Computed values

MgSe2 [Pnnm] by PET-OMAD-S (machine-learned potential) (remark: without LO-TO splitting) -> highest-frequency Γ mode without LO–TO splitting 272 cm-1
Ag1 Hg1 Na1 Se1 Si1 Te3 [P1] by PBEsol+D3 -> formation energy from the elements -0.24 eV atom⁻¹
Cl5 Nb1 Rb2 Se1 [I4mm] by r2SCAN+D3(BJ) (remark: without LO-TO splitting) -> highest-frequency Γ mode without LO–TO splitting 347 cm-1
Cs2CaI4 [I4/mmm], +1.6% biaxial strain in the (001) plane by DD-r2SCANH -> calculated E$_{g}$ 6.25 eV
TaCo$_{2}$B$_{4}$ (tantalum cobalt boride) [Immm] by SCAN+rVV10 (remark: doubtful: it includes the strain energy of another functional's geometry) -> formation energy from the elements -0.46 eV atom⁻¹
TiMoSi [P-62m] by DFT-PBEsol (remark: doubtful) -> ρ(300 K) 123.4 μΩ·cm
CdAl2Te4 [P-42m], on the lattice of ZnAl2Te4 by B3LYP -> calculated E$_{g}$ 2.62 eV
MgLi$_{2}$SnTe$_{4}$ (magnesium lithium tin telluride) [I$\bar{4}$] by DFT-HSE06 (remark: without LO-TO splitting) -> highest-frequency Γ mode without LO–TO splitting 315 cm-1
AlTe [R3m], at 4 GPa by DFT (LDA) -> calculated E$_{g}$ 0.35 eV
lithium nitride [Pm$\bar{3}$m], uniaxially strained by +3% along [001] by DFT-HSE06 -> calculated E$_{g}$^dir 2.461 eV
ZrNi$_{3}$Si$_{2}$ (zirconium nickel silicide) [P6/mmm] by DFT-HSE06 (remark: doubtful; without LO-TO splitting) -> highest-frequency Γ mode without LO–TO splitting 450 cm-1
InAl2BP4 [P3m1] by DFT-HSE06 -> calculated E$_{g}$ 0.88 eV
Sr$_{4}$HfPbO$_{8}$ (strontium hafnium lead oxide) [P2/m] by DFT-PBEsol -> polycrystalline longitudinal elastic wave velocity v$_{l}$ 5.173 km s⁻¹, isotropic aggregate V$_{S}$ 2.812 km s⁻¹, elastic Debye temperature θ$_{D}$ 378.7 K
Ga1 Ge1 Si2 [R3m] by DFT-PBEsol (remark: without LO-TO splitting) -> highest-frequency Γ mode without LO–TO splitting 262 cm-1
In$_{3}$AlN$_{4}$ (indium aluminum nitride) [Cm], constrained to the Ga$_{3}$AlN$_{4}$ lattice by DFT-HSE06 -> calculated E$_{g}$ 0.67 eV
As2 Ga4 P1 Sb1 [I$\bar{4}$] by rSCAN -> calculated E$_{g}$^dir 0.862 eV
β-cadmium diphosphide by DFT-PBEsol -> wavenumber of the lowest-lying optical phonon at the Brillouin zone centre (negative if imaginary) 38.85 cm-1, mean electronic dielectric constant ε$_{∞}$ 10.20, long-wavelength refractive index n$_{∞}$ averaged over polarisation directions 3.193; vs measured: refractive index 3.281 (single crystal, at 632.8 nm, along c, 293 K); CdP2 (tetragonal): electronic permittivity 8.1 (single crystal, in the basal plane, 300 K, infrared reflectivity oscillator fit)
Zr2CoGe [P21/m] by MS0 -> formation energy from the elements -0.66 eV atom⁻¹
Mn-Al-Pb compound MnAlPb [Pnma] by SCAN (remark: doubtful: it includes the strain energy of another functional's geometry) -> formation energy from the elements 0.14 eV atom⁻¹
CsTlIn2Cl4 [P2/m] by SevenNet-0 (machine-learned potential) -> mean atomic volume 35.7 Å3/atom
V-Rh-Ga compound VRh$_{2}$Ga [Fm$\bar{3}$m] by DFT (LDA) -> mean atomic volume 13.2 Å3/atom
BaCuSn$_{2}$Ge (barium copper tin germanide) [I4mm] by SevenNet-0 (machine-learned potential) -> G$_{H}$ 12.23 GPa, Hill Young's modulus E$_{H}$ 33.89 GPa, c$_{11}$ 59.75 GPa, c$_{12}$ 44.59 GPa, c$_{13}$ 41.87 GPa, c$_{33}$ 72.06 GPa
LiAlI4 [I-4], -1% biaxial strain in the (100) plane by DFT-PBEsol -> energy difference ΔE with respect to the unstrained lattice 0.318 meV per atom, ⟨σ$_{∥}$⟩ (tension positive) -0.132 GPa
Nb-Ta compound NbTa$_{4}$ [I4/mmm], constrained to the NbW$_{4}$ lattice by DFT-PBEsol -> DOS near E$_{F}$ (about ±0.2 eV) 1.203 states/eV per atom, free-carrier plasma energy averaged over all directions 9.353 eV, bare in-plane plasma frequency ω$_{p}$,ab 9.553 eV, intraband plasma frequency ω$_{p}$ (E ∥ c) 8.940 eV, product of resistivity and electron mean free path, averaged over directions 4.006 10⁻¹⁶ Ω m², in-plane ρλ product 3.833 10⁻¹⁶ Ω m²
AgNiSn [P42/mmc] by DFT-r2SCAN -> mean atomic volume 18.1 Å3/atom
InGaAlN$_{3}$ (indium gallium aluminum nitride) [Cm], +0.8% equibiaxial strain in (010) by DFT-PBEsol -> calculated E$_{g}$^dir 1.130 eV
Cd4 S2 Se1 Te1 [Cm] by DFT-r2SCAN -> CBM effective mass 0.12 m_e
Ga3 In1 P1 Sb3 [Pmm2] by r2SCAN+D3(BJ) -> formation energy from the elements -0.24 eV atom⁻¹
Au$_{2}$CrO$_{2}$ (gold chromium oxide) [P$\bar{3}$m1], -0.5% equibiaxial strain in (0001) by HISS -> mean atomic volume 13.0 Å3/atom
As4 In5 Sb1 [I$\bar{4}$] by WC -> formation energy from the elements -0.18 eV atom⁻¹
Ba-Eu-Ca-Mg compound Ba$_{3}$Eu$_{3}$Ca$_{2}$Mg$_{4}$ [I4/mmm] by DFT-HSE06 (remark: not the ground state) -> DOS near E$_{F}$ (about ±0.4 eV) 0.875 states/eV per atom, spin polarisation in the vicinity of the Fermi level -2.03 %, largest local magnetic moment (spin contribution) 7.117 Bohr magnetons
As1 Mg1 P1 Sn1 [I2$_{1}$2$_{1}$2$_{1}$], constrained to the MgGeAsP lattice by DFT-PBEsol -> calculated E$_{g}$^dir 0.939 eV